First-principles data

Crystal	Symmetry	Functional	Atomic volume [Å^3/atom]	experiment
tetragonal TaVO5	P4/n, no. 85	r²SCAN	13	TaVO5 (Pnma): volume = 16.19 Å³/atom (diffraction)
monoclinic Pb2P2S6	P21/c, no. 14	r2SCAN+rVV10	23	-
Ge5Si	Imm2	HSE	22	-
Cd2B5O9At·H2O	P1	r²SCAN	11	-
rhombohedral Cs2Mg(SeO3)2	R-3m, no. 166	r2SCAN+rVV10	17	-
tetragonal SmPt3B	P4mm, no. 99	r²SCAN	16	-
orthorhombic AcBiBr	Cmcm, no. 63	vdW-DF3-opt2	36	-
trigonal KLiCdSe2	P3m1, no. 156	r2SCAN+rVV10	26	-
rhombohedral LuCuO2	R-3m, no. 166	r²SCAN	14	-
Zr4RhCu	P4/mcc	r²SCAN	20	-
monoclinic PbSnCl4	P21/m, no. 11	r2SCAN+rVV10	26	-
Zn2(Se2O4)(SeO3)	Cm	r2SCAN+rVV10	16	-
ThCr2Si2-type SrCo2Si2	-	r²SCAN	17	-
orthorhombic LiGa2SbO6	Pmn21, no. 31	r²SCAN	10	-
orthorhombic NbSi	Cmcm, no. 63	r²SCAN	15	-
Na2LuO2	R-3m	r2SCAN+rVV10	17	-
cubic Er3TlB	Pm-3m, no. 221	r²SCAN	24	-
LiSr2RhH6	Fm-3m	r²SCAN	11	-
hexagonal Zr5Ge3B	P63/mcm, no. 193	r²SCAN	18	-
Mg2Cu	Fddd	r2SCAN+rVV10	18	volume = 18.22 Å³/atom (diffraction)
YbAg4	I4/m	GGA-PBE	20	-
rhombohedral Zr2Al4C5	R-3m, no. 166	r2SCAN+rVV10	12	Zr2Al4C5 (R3m): volume = 11.86 Å³/atom (diffraction)
Li7BaZn4	P-3m1	r²SCAN	20	-
rhombohedral Zn2Ti3O8	R-3m, no. 166	r²SCAN	11	-